Ti$_6$ZnSn (P$\bar{6}$m2, no. 187); DFT (r2SCAN); magnetic moment per atom: 0.0 μB per atom
ZrTa$_2$B$_4$ (Immm, no. 71), compare: mixture; LDA against the same mixture relaxed again; LDA energy relative to the mixture of competing phases: 22 meV per atom
CsRbSe5 (P212121); r²SCAN+rVV10; volume: 33 Å³/atom
Mg$_2$Au (P4/mmm, no. 123); DFT (r2SCAN); formation energy from the elements: -0.4 eV/atom
SrTa$_4$O$_6$ (P4/mmm, no. 123); DFT (r2SCAN); r.m.s. velocity on the Fermi surface: 5.58 10⁵ m/s; ω$_p$,a: 3.49 eV; plasma frequency along the b axis: 3.49 eV; plasma frequency ω$_p$ along c: 2.87 eV
Hg$_2$PO$_3$F (Ibam, no. 72), element: O, hole: whole; r²SCAN, with a whole hole; O K-edge energy at the first inflection point (full core hole): 532.2 eV; O K-edge first-peak energy with a full core hole: 532.8 eV; cross-section σ at the first oxygen K-edge NEXAFS peak with a full 1s hole: 0.431 Mb; photon energy of the most intense O 1s NEXAFS resonance with a full core hole: 536.9 eV
TbFeO3 (R-3); r²SCAN+U; volume: 12 Å³/atom [measured: TbFeO3 (Pnma): volume 11.39 Å³/atom (diffraction)]
Ti$_4$V$_3$(11$\bar{1}$) surface (P2$_1$/m, no. 11); DFT (r2SCAN); surface formation energy: 2.2 J/m^2
chalcopyrite AgAlSe$_2$ (I$\bar{4}$2d, no. 122), temperature: 300, grain: 20; DFT-PBEsol; κ$_L$ along the c axis at 300 K from the phonon BTE with PBEsol: 0.76 W/m·K
β-AgVO$_3$ (Cm, no. 8); r²SCAN+rVV10 with independent particles and HSE06's gap, at 589 nm; birefringence Δn at 589 nm for a photon energy below the direct gap: 0.268; sub-direct-gap refractive index n(589 nm): 2.70
NaLiMgGe(111) surface (F$\bar{4}$3m, no. 216); r²SCAN+rVV10 (remark: may be polar); surface formation energy: 0.6 J/m^2
BaZn2O3 (Cmc21); HSEsol; computed direct band gap: 3.55 eV; computed energy gap including spin-orbit interaction: 3.55 eV; density ρ: 6.02 g/cc; formation energy with respect to competing phases: 9 meV per atom